First-principles data

With r2SCAN+D3(BJ), we obtain for MgNb2O6 in C2/m (remark: doubtful: it includes the strain energy of another functional's geometry) a formation energy per atom of -2.93 eV per atom. Experimentally, MgNb2O6 (Pbcn) has a formation enthalpy of -2576 kJ/mol (powder, DSC heat of reaction of MgO with Nb2O5).
With PBEsol, we obtain for B4P2AsSb in Pmm2 (pressure: 20 GPa) (remark: without LO-TO splitting) a top zone-centre optical mode of 842 cm⁻¹.